Computed values

DFT-PBEsol predicts that MgScCu2 in Immm has an electronic density of states near the Fermi level (within about 0.4 eV) of 0.634 states/eV per atom.
DFT-HSE06 gives Cd2Zn2Se3Te in Pm a cell length a of 6.996 Å, a b of 4.261 Å, a unit cell dimension c of 7.375 Å, a ρ of 5.440 g/cc, a ⟨dNN⟩ of 2.539 Å and a conventional unit cell angle β of 90.01 °.
DFT-PBEsol predicts that Cs2AgBiCl6 double perovskite ((001) biaxial strain, ε = -2.4%) has an atomic volume of 29.6 Å^3/atom. Experimentally, unstrained Cs2AgBiCl6 (Fm-3m) has a volume of 31.43 Å³/atom (293 K, diffraction).
HLE17 gives ScAl4P5 in I-4 (in the ScAl4As5 lattice) a computed band gap Eg of 2.38 eV.
rVV10 gives Ti3Te5Se in R3 an E_form of -0.72 eV per atom.
MACE-MPA-0+D3(BJ) (machine-learned potential) gives Ca6Se5 in C2/m an arithmetic mean of the Voigt and Reuss shear moduli of 29.54 GPa, a Young's modulus (Voigt–Reuss–Hill average) of 72.98 GPa, a highest Γ-point phonon frequency of the simulation cell of 212.0 cm^-1, a Poisson's ratio νH in the Hill approximation of 0.235, a speed of sound (longitudinal, polycrystalline) of 4.905 km s⁻¹ and a transverse acoustic velocity vT in polycrystalline form of 2.886 km s⁻¹.
PET-OMat-S (machine-learned potential) gives YAgSeTe in R-3m an arithmetic mean of the Voigt and Reuss shear moduli of 14.27 GPa, a Young's modulus (Voigt–Reuss–Hill average) of 39.13 GPa, an elastic stiffness constant C11 of 66.67 GPa, an elastic stiffness constant C12 of 46.88 GPa, an elastic stiffness constant C13 of 38.48 GPa and an elastic stiffness constant C33 of 75.89 GPa.
DFT-PBEsol gives IrPt2Ni in Pmmm a lowest optical phonon frequency at Γ (imaginary shown as negative) of 93.44 cm^-1.
rev-vdW-DF2 gives In4GaP5 in I-4 (remark: without LO-TO splitting) a highest Γ-point phonon frequency of 337 cm^-1.
DFT-PBEsol gives Nb2CrMn in Fm-3m (-1% strain applied along the [001] axis) an electronic density of states near the Fermi level (within about 0.2 eV) of 0.793 states/eV per atom, an average Fermi velocity of 4.018 10⁵ m/s, a strain energy Es of 1.590 meV atom⁻¹ and a σ_uniaxial (tensile > 0) of -3.660 GPa.
DFT-r2SCAN predicts that Ir4Fe in R-3m has a total magnetic moment per atom of 0.63 μB/atom.
DFT-PBEsol predicts that Na2MnI5Br in I4mm (remark: without LO-TO splitting) has a highest Γ-point phonon frequency of 253 cm^-1.
DFT-r2SCAN gives Mg2SnTe3 in Immm (remark: without LO-TO splitting) a highest Γ-point phonon frequency of 204 cm^-1.
r2SCAN+D3(BJ) predicts that CsK2YNb2O8 in P-3m1 has an atomic volume of 18.1 Å^3/atom.
DFT-r2SCAN predicts that Cs2NaFeCl6 double perovskite in Fm-3m (+2.25% shear strain between [001] and [110]) (remark: without LO-TO splitting) has a highest Γ-point phonon frequency of 287 cm^-1. Experiment gives unstrained Cs2NaFeCl6 (Fm-3m) a highest zone-centre phonon of 299.7 cm⁻¹ (single crystal, 110 K, polarised Raman scattering).
DFT-HSE06 gives GaAlN2 in R-3m a computed minimum vertical band gap of 3.976 eV.
PET-MAD-S 1.6 (machine-learned potential) gives Sc2InAl2N5 in R-3m ((0001) biaxial strain, ε = -1.2%) an atomic volume of 10.1 Å^3/atom.
DFT-r2SCAN gives RbHS in I4mm (in the CsHS lattice) a ⟨dNN⟩ of 1.969 Å and a Rb-site bond length averaged over the 10 nearest neighbours of 3.567 Å.
r2SCAN+SOC predicts that SnZn4Te5 in Imm2 (remark: doubtful: it includes the strain energy of another functional's geometry) has an E_form of -0.40 eV per atom.
DFT-PBEsol predicts that PdSeO4 in C2/c (+1.2% strain applied along the [100] axis) has a lowest optical phonon frequency at Γ (imaginary shown as negative) of 94.62 cm^-1, an average ε∞ of 4.711 and a n_avg (long-wavelength limit, mean over directions) of 2.170.
PET-MAD-S 1.6+D3(BJ) (machine-learned potential) gives BaAlGaPo4 in I222 an E_form of -0.73 eV per atom.
DFT-PBEsol predicts that Na4LiInO4 in C2 has a transverse acoustic velocity vT in polycrystalline form of 2.468 km s⁻¹ and a Debye temperature from elastic wave velocities of 338.7 K.
DFT (LDA) predicts that InGa2TeSSe in Cm has a computed band gap Eg of 0.60 eV.
DFT-PBEsol gives AgBiW2O8 in I-4 an atomic volume of 13.2 Å^3/atom.